{"compound": "Li2MgGeO4", "space_group": "#7", "method": "DD-r2SCANH with spin-orbit coupling", "computed band gap [eV]": 7.99, "measured": "Li2MgGeO4 (orthorhombic Pmn2_1, Pmn21): band gap 5.47 eV (powder, 300 K, diffuse reflectance spectroscopy)"}
{"compound": "MgGa2GeN4", "space_group": "#121", "method": "HSE06", "computed least direct gap [eV]": 3.40}